Calculated properties

calcium molybdenum oxide (CaMoO4) (Cmcm)
functional: r²SCAN
volume: 14.7 Å^3/atom
lab value: CaMoO4 (I41/a): volume 12.99 Å³/atom (298 K, diffraction)

GaInCdSe2Te2 (C2)
functional: PET-MAD-S 1.6 (machine-learned potential)
min. optical phonon freq. at Γ (imag. as negative): 51.14 1/cm

1T-tantalum(IV) selenide
functional: HLE17
density of states within about 0.2 eV of the Fermi energy: 0.623 states/eV per atom
average Fermi velocity: 4.241 10⁵ m/s

InCoSi (P21/m), +2% biaxial strain in the (010) plane
functional: PET-OMat-S (machine-learned potential)
volume: 16.1 Å^3/atom

SnInCu (Ima2)
functional: LDA
calculated energy gap: 0.00 eV

VNb2TaN4 (Pmm2)
functional: HSEsol+SOC
volume: 10.0 Å^3/atom

BC8 elemental silicon, +1.5% biaxial strain in the (110) plane
functional: r²SCAN
remark: doubtful: differences from other cells or methods may come from unequal k-meshes, smearings or other settings
min. optical phonon freq. at Γ (imag. as negative): 175.3 1/cm

SnAlNaTeSe3 (P1)
functional: AM05
harmonic mean of the directional hole effective masses: 1.609 mₑ
enthalpy of mixing ΔH_mix from the I-4 end members NaAlSnSe4 and NaAlSnTe4: 0.855 meV/atom

GaInPSb (Pmn21)
functional: r²SCAN
ρ: 5.206 g/cm3
mean nearest-neighbour distance: 2.496 Å
lattice parameter along the a axis: 4.213 Å
cell parameter along the b axis: 8.600 Å
lattice parameter c: 5.939 Å
average nearest-neighbor distance at the 4-coordinate P site: 2.471 Å

stannite InZn2CuS4 (I-42m), +2.4% uniaxial strain along [110]
functional: HSE06
min. optical phonon freq. at Γ (imag. as negative): 81.78 1/cm

KFrI2 (R-3m), +1.5% biaxial strain in the (0001) plane
functional: r²SCAN
lattice parameter along the a axis: 5.346 Å
lattice parameter c: 25.98 Å
ρ: 3.997 g/cm3
mean nearest-neighbour distance: 3.698 Å
d_min(K–first shell): 3.620 Å
d_max from K to its first coordination shell: 3.620 Å

ordered InSe0.5S0.5 (Cm), -1% uniaxial strain along [010]
functional: rev-vdW-DF2
volume: 25.5 Å^3/atom

MnCs2F2Cl4 (I4/mmm)
functional: r²SCAN+SOC
net spin moment: 0.33 μB/atom

GaAl2Zn6V3 (C2/m), -2.25% biaxial strain in the (001) plane
functional: PET-OMat-S (machine-learned potential)
min. optical phonon freq. at Γ (imag. as negative): 114.6 1/cm

TaW4 (P-1)
functional: r²SCAN
volume: 16.2 Å^3/atom

PbCuAsO4 (P-1), -1.5% biaxial strain in the (001) plane
functional: LDA
calculated energy gap: 1.99 eV

In6N2P2SbAs (P1)
functional: r²SCAN
remark: without LO-TO splitting
ω_max(Γ): 513 1/cm

Al3MnTiHf2 (P6mm), +2% uniaxial strain along [11-20], other dimensions held
functional: GGA-PBEsol
remark: without LO-TO splitting
ω_max(Γ): 485 1/cm

chalcopyrite zinc silicon nitride
functional: TASK
me*: 0.36 mₑ

MoMnTi (Imma)
functional: GGA-PBEsol
remark: without LO-TO splitting
ω_max(Γ): 380 1/cm

ordered V5In0.5Ga0.5 (C2/m), +1% biaxial strain in the (100) plane
functional: HSE06
volume: 14.0 Å^3/atom

TlBi2O4F (C2/m)
functional: r²SCAN
remark: without LO-TO splitting
ω_max(Γ): 480 1/cm

HgCa4O5 (I4/m)
functional: MACE-MPA-0 (machine-learned potential)
ΔHf: -2.55 eV atom⁻¹

In4Sb3Bi (P-43m), +1.5% biaxial strain in the (001) plane
functional: BEEF-vdW
remark: without LO-TO splitting
ω_max(Γ): 151 1/cm